Simulation summary

In experiments on PdCoO2 (R-3m), a = 2.83, c = 17.73 Å (3R delafossite, 300 K). According to DFT-PBEsol, PdCoO<sub>2</sub> delafossite has a cell length a of 2.813 Å, a lattice parameter c of 17.63 Å, a density of 8.133 g/cm3, an average nearest-neighbor distance ⟨d<sub>NN</sub>⟩ of 1.909 Å and a shortest nearest-neighbor distance of 1.885 Å.

At the rev-vdW-DF2 level, NaGa4 (I4/mmm) shows a DOS near E<sub>F</sub> (about ±0.2 eV) of 0.208 states/eV per atom.

At the PBE+D3(BJ) level, a 2D sheet of monoclinic Sn<sub>3</sub>S<sub>2</sub>Se<sub>3</sub>Te (Cm, #8) (1 layer) shows an electron work function of 5.23 eV.

According to DFT-PBEsol, orthorhombic OsSnS (Pmn2<sub>1</sub>, #31) has a V/N of 17.9 Å^3/atom.

At the DFT-PBE level, the (100) tetragonal Cu<sub>2</sub>As surface (P4/nmm, #129) (9.4 Å film) (remark: doubtful: it includes the strain energy of another functional's geometry) shows a surface energy of 0.73 J/m2.

According to PBEsol+U, Al substituting for Ge in Ni2GeO4 (I41/amd) (1 in 4) has a cell spin magnetic moment of 15 μ_B and a maximum spin magnetic moment on a single atom of 1.764 μ_B.

According to DFT-PBE, trigonal ordered Sr<sub>0.25</sub>Ca<sub>0.75</sub>Mg<sub>2</sub> (P3m1, #156) has a DOS near E<sub>F</sub> (about ±0.4 eV) of 0.694 states/eV per atom.

At the DFT (LDA) level, a 2D sheet of rhombohedral ordered InSe<sub>0.5</sub>S<sub>0.5</sub> (R3m, #160) (2 layers) (remark: doubtful) shows an electron affinity χ of 4.92 eV.